DFT results

Formula & Space group & System & Method & Remark & Result & lab value \\
\hline
ordered SnS$_{1.5}$Se$_{0.5}$ & - & freestanding sheet, uniaxial Δa/a$_0$ = +3%, with a the shortest lattice vector & GLLB-SC & - & computed band gap 2.00 eV & - \\
ordered CaS$_{0.5}$Te$_{0.5}$ & P$\bar{6}$m2, no. 187 & - & GGA-PBEsol & - & volume 33.3 Å³/atom & - \\
10H-SiC & P3m1, no. 156 & under uniaxial strain of -2.4% in the [0001] direction & GFN1-xTB (tight binding) & - & energy relative to the unstrained cell 8.905 meV/atom; uniaxial stress, positive in tension -10.57 GPa & - \\
ordered W$_{0.5}$Mo$_{0.5}$Al$_5$ & P312, no. 149 & -1% biaxial strain parallel to (0001) & GGA-PBE & - & lattice constant a 4.862 Å; lattice constant c 8.914 Å; density 5.000 g/cm³; mean distance to the nearest neighbour 2.751 Å; shortest distance from Al to its first shell of neighbours 2.746 Å; longest distance from Al to its first shell of neighbours 2.846 Å & - \\
stishovite (SiO$_2$) & P4$_2$/mnm, no. 136 & at p = 12 GPa & GGA-PBE & without LO-TO splitting & top optical phonon 956 cm-1 & SiO2 (P42/mnm) at ambient pressure: highest zone-centre phonon 966.2 cm⁻¹ (Raman) \\
Ti$_4$NiP & P4/mcc, no. 124 & -0.75% biaxial strain parallel to (100) & GGA-PBEsol & - & density of states within about 0.4 eV of the Fermi level 1.018 states/eV per atom; energy relative to the unstrained cell 1.131 meV/atom & - \\
Al$_{3}$GaInP$_{5}$ & Imm2, No. 44 & +1.2% biaxial strain in the (010) plane & GGA-PBEsol & - & hole mass (harmonic mean over directions) 0.304 m_e; energy relative to the unstrained cell 3.065 meV/atom; mean in-plane stress, positive in tension 1.947 GPa & - \\
TiCoNiGa & P4mm, no. 99 & - & GGA-PBE & - & density 7.580 g/cm³; mean distance to the nearest neighbour 2.541 Å; lattice constant a 3.030 Å; lattice constant c 5.612 Å; mean distance from the Ga site to its 14 nearest neighbours 2.735 Å & - \\
Ti2CSn MAX phase & P63/mmc & - & LDA & - & density of states within about 0.2 eV of the Fermi level 0.466 states/eV per atom & - \\
ScAlP2 & P3m1 & at 4 GPa & GW (G0W0 from PBEsol) & - & computed band gap 2.47 eV & - \\
ferroelectric LiNbO3 & R3c & - & vdW-DF & - & bulk modulus 100 GPa & bulk modulus 112 GPa \\
ordered GaP$_{0.5}$As$_{0.5}$ & P$\bar{4}$m2, no. 115 & - & GGA-PBEsol & - & energy of formation -0.34 eV/atom & - \\
Ta$_3$Mo$_2$CrN$_6$ & P3m1, no. 156 & - & MACE-MPA-0 (machine-learned potential) & - & shear modulus (Hill average) 154.6 GPa; Young's modulus (Hill average) 406.7 GPa; elastic constant C11 569.1 GPa; elastic constant C12 260.0 GPa; elastic constant C13 244.6 GPa; elastic constant C33 671.3 GPa & - \\
HfZrTi$_2$O$_8$ & C2/m, no. 12 & - & vdW-DF2 & - & mean electron mass 1.21 m_e & - \\
Ba$_3$P$_4$ & Fdd2, no. 43 & using the Sr$_3$P$_4$ cell parameters & GGA-PBE & doubtful: the gap is so narrow that the bands may be inverted & hole mass (harmonic mean over directions) 1.212 m_e & - \\
HfSiC$_2$ & Cm, no. 8 & [001]–[010] shear strain: +1.2% & PET-MAD-S 1.6 (machine-learned potential) & - & energy relative to the unstrained cell 0.262 meV/atom; shear stress 0.489 GPa & - \\